Computed values

With PBEsol, we obtain for tetragonal La₃AuCu₂ (No. 123) a C44 of 20.71 GPa, an orientationally averaged unscreened plasma frequency of 5.136 eV, a Drude plasma frequency for light polarized in the basal plane of 5.380 eV, an intraband plasma energy for polarisation parallel to the c axis of 4.609 eV, a direction-averaged ρλ of 10.14 10⁻¹⁶ Ω m² and a ρλ figure of merit for basal-plane transport of 9.494 10⁻¹⁶ Ω m². With TPSS, we obtain for B3 TiN a DOS within ~0.2 eV of E_F of 0.428 states/eV per atom, an average Fermi velocity of 5.102 10⁵ m/s and an energy relative to the rock-salt phase of 387.0 meV per atom. Calculations on hexagonal BaCdOTe (No. 186) with mTASK yield a calculated electronic band gap of 3.3 eV. Calculations on trigonal HfTiN₂ (No. 164) with HISS yield a calculated electronic band gap of 0.0 eV. With PBEsol, we obtain for tetragonal K₂CdSnS₄ (No. 121) (+1.5% (110) biaxial strain, out-of-plane dimension fixed) a calculated minimum direct band gap of 2.082 eV. With HSE06, we obtain for rhombohedral BaIrNiCu (No. 160) (+1.6% (0001) biaxial strain, out-of-plane dimension fixed) a min. optical phonon freq. at Γ (imag. as negative) of 41.73 1/cm. Calculations on cubic IrPS (No. 198) (ε = +3.6% along [001], all other strain components zero) with MS0 yield a calculated minimum direct band gap of 2.635 eV. Calculations on orthorhombic Ru₅Ga (No. 65) with MACE-MPA-0 (machine-learned potential) yield a bulk modulus B of 240 GPa. With PBEsol, we obtain for tetragonal Ti₄Cr (No. 87) a DOS within ~0.2 eV of E_F of 1.410 states/eV per atom, a Hill shear modulus of 39.97 GPa, a Hill-averaged Young's modulus of 108.4 GPa, a C11 of 172.1 GPa, a C12 of 104.2 GPa and a C13 of 87.04 GPa. With PET-OMAD-S (machine-learned potential), we obtain for tetragonal LiNi₂P₂ (No. 139) a Hill shear modulus of 42.09 GPa, a Hill-averaged Young's modulus of 113.8 GPa, a C11 of 199.0 GPa, a C12 of 62.16 GPa, a C13 of 96.57 GPa and a C33 of 260.6 GPa. Calculations on wurtzite ZnO (P63mc) (-2.4% biaxial strain in the (10-10) plane) with MACE-MPA-0 (machine-learned potential) yield a strain energy of 7.929 meV per atom and a mean biaxial stress (tension positive) of -4.216 GPa. With PET-OMat-S (machine-learned potential), we obtain for cubic NbRh₃ (No. 221) (ε_biax = -3% in the (110) plane) an atomic volume of 14 Å³/atom. As measured, unstrained NbRh3 (Pm-3m) has a volume of 14.43 Å³/atom (diffraction). With HSE06, we obtain for Sr2CdPSb (Cmc21) (on the lattice of Sr2CdAsSb) a calculated electronic band gap of 1.0 eV. Calculations on monoclinic SrAu₂GeS₂Se₂ (No. 5) with PBEsol yield an atomic volume of 25 Å³/atom. With TPSSh, we obtain for RbLiCdS2 (P3m1) a calculated minimum direct band gap of 2.439 eV. Calculations on CrPdFeNi3 (R3m) with AM05 (remark: not the ground state; doubtful: it includes the strain energy of another functional's geometry) yield a formation enthalpy of 0.2 eV/atom. Calculations on AlIn3O6 (R3) with r2SCAN yield a calculated electronic band gap of 2.4 eV. With MACE-MPA-0 (machine-learned potential), we obtain for monoclinic Mg₂HgSeTe₂ (No. 8) a min. optical phonon freq. at Γ (imag. as negative) of 36.27 1/cm. Calculations on hexagonal Ni₃In₂Sn (No. 191) with MACE-MPA-0 (machine-learned potential) yield an atomic volume of 17 Å³/atom. Calculations on monoclinic NbV₃Pd₈ (No. 12) (lattice parameters set to Ta₃NbPd₈ values) with r2SCAN yield a net magnetic moment μ of 0.4 μ_B/atom. Calculations on Y2AuZn (P4/mmm) with optB86b-vdW yield an atomic volume of 22 Å³/atom. With HSE06, we obtain for Al2Ir (Pmmm) (on the lattice of Al2Cu) (remark: doubtful) a DOS within ~0.2 eV of E_F of 0.231 states/eV per atom. With LDA, we obtain for SrScZn2Ga2 (P-3m1) a formation enthalpy of -0.5 eV/atom. With r2SCAN, we obtain for GaAl3AsSb3 (R3m) (+3% uniaxial strain along [1-100]) a min. optical phonon freq. at Γ (imag. as negative) of 42.88 1/cm. Calculations on trigonal Al₃PAs₂ (No. 156) (at a pressure of 1.5 GPa) with HSE06 yield a calculated electronic band gap of 2.0 eV. With PBEsol, we obtain for tetragonal LiAgB₂O₄ (No. 82) a Hill shear modulus of 75.48 GPa, a Hill-averaged Young's modulus of 199.1 GPa, a C11 of 303.1 GPa, a C12 of 105.8 GPa and a C13 of 144.2 GPa. With rSCAN, we obtain for rhombohedral Pb₃ZnSe₂Te₂ (No. 160) (remark: doubtful: it includes the strain energy of another functional's geometry) a formation enthalpy of -0.5 eV/atom. Calculations on tetragonal SrScAg₅ (No. 119) with r2SCAN (remark: without LO-TO splitting) yield a highest optical phonon frequency at Γ of 225 1/cm. With RPA@r2SCAN, we obtain for Ni2AgIn (P4/mmm) a formation enthalpy of 0.0 eV/atom. With B3LYP, we obtain for orthorhombic Lu₃NbO₇ (No. 63) (remark: without LO-TO splitting) a highest optical phonon frequency at Γ of 934 1/cm. With SevenNet-l3i5 (machine-learned potential), we obtain for trigonal LiLaYC₃O₉F (No. 156) a bulk modulus B of 92 GPa. Calculations on ZrAu4 (I4/m) (on the lattice of TiAu4) with LDA yield a DOS within ~0.2 eV of E_F of 0.383 states/eV per atom.